First-principles data

formula & symmetry & case & theory & remark & V/N [Å3/atom] & experiment \\
\hline
SbAlSe$_{2}$Te & #160 & - & SevenNet-l3i5+D3(BJ) (machine-learned potential) & - & 25 & - \\
InMgGaO$_{4}$ & #160 & - & GGA-PBEsol & - & 12 & - \\
Zr8CoPd2Cd & P4/mmm & - & GGA-PBE & - & 20 & - \\
GeSi11 & P-4m2 & +3.6% biaxial strain in the (001) plane & GGA-PBE & - & 22 & - \\
VYO$_{4}$ & #141 & - & PET-OMAD-S (machine-learned potential) & - & 13 & volume 13.28 Å³/atom (diffraction) \\
Cd2MgSeTe2 & P3m1 & - & SevenNet-l3i5+D3(BJ) (machine-learned potential) & - & 32 & - \\
alpha-Fe & - & +0.75% uniaxial strain along [110] & LDA & - & 10 & unstrained Fe (Im-3m): volume 11.76 Å³/atom (298 K, diffraction) \\
Mn3NiP4O16 & Pm & - & PBE+U & - & 12 & - \\
FeV & #221 & -1% biaxial strain in the (001) plane & GGA-PBEsol & - & 11 & unstrained FeV (Pm-3m): volume 12.32 Å³/atom (diffraction) \\
ordered Cd$_{0.5}$Zn$_{0.5}$S & #160 & -1% biaxial strain in the (0001) plane & Stillinger-Weber (force field) & - & 22 & - \\
portlandite CaH$_{2}$O$_{2}$ & - & +1.5% biaxial strain in the (0001) plane & PBE+D3(BJ) & - & 11 & unstrained CaH2O2 (P-3m1): volume 10.97 Å³/atom (298 K, diffraction) \\
3R-AlCuO$_{2}$ & - & -0.8% biaxial strain in the (0001) plane & WC & - & 10 & unstrained AlCuO2 (R-3m): volume 10.04 Å³/atom (diffraction) \\
IrBi2 & P21/c & - & PET-OMat-S+D3(BJ) (machine-learned potential) & - & 25 & - \\
NiCoSi$_{4}$ & #12 & +1.5% biaxial strain in the (001) plane & SevenNet-l3i5 (machine-learned potential) & - & 13 & - \\
Sn2Pb7Si & R3m & - & GGA-PBE & - & 40 & - \\
Rb$_{2}$N$_{2}$O$_{3}$Se$_{2}$S & #6 & - & MACE-MPA-0+D3(BJ) (machine-learned potential) & - & 24 & - \\
ordered SnS$_{0.25}$Se$_{0.75}$ & #6 & +2% uniaxial strain along [001] & rev-vdW-DF2 & - & 27 & - \\
SnSi$_{5}$C$_{6}$ & #156 & +3% uniaxial strain along [11-20] & LDA & - & 11 & - \\
MoW$_{2}$O$_{9}$ & #65 & -2.4% uniaxial strain along [010] & PET-OMAD-S (machine-learned potential) & - & 15 & - \\
hcp Cd & #194 & - & SevenNet-0 (machine-learned potential) & - & 23 & volume 21.59 Å³/atom (diffraction) \\
MoW$_{2}$SnS$_{8}$ & #156 & -1% uniaxial strain along [11-20] & PBE+D3(BJ) & - & 18 & - \\
cubic double perovskite ReCrSr$_{2}$O$_{6}$ & - & -3% biaxial strain in the (111) plane & CHGNet 0.3.0 (machine-learned potential) & - & 12 & - \\
AlScLa$_{2}$O$_{6}$ & #123 & at 3 GPa & GGA-PBEsol & - & 12 & - \\
ordered ScIn$_{0.5}$Ga$_{0.5}$S$_{3}$ & #187 & - & GGA-PBEsol & - & 22 & - \\
CoCd$_{2}$MgO$_{4}$ & #156 & - & r²SCAN & not the ground state & 14 & - \\
Sn$_{6}$Fe$_{6}$Gd & #191 & - & PBE+U & - & 18 & - \\
ordered AgI$_{0.5}$Br$_{0.5}$ & #123 & - & GFN1-xTB (tight binding) & - & 27 & - \\
P2WO6 & Cmce & - & LDA & - & 13 & - \\
NbW$_{7}$ & #115 & - & GFN1-xTB (tight binding) & - & 17 & - \\
hexagonal diamond Si & - & +1% biaxial strain in the (10-10) plane & GGA-PBEsol & - & 20 & unstrained Si (Fd-3m): volume 20.02 Å³/atom (298 K, diffraction) \\
NiCo$_{3}$Si$_{4}$ & #146 & - & GGA-PBE & - & 11 & - \\
Ba2LuNbO6 & Fm-3m & - & r²SCAN & - & 15 & - \\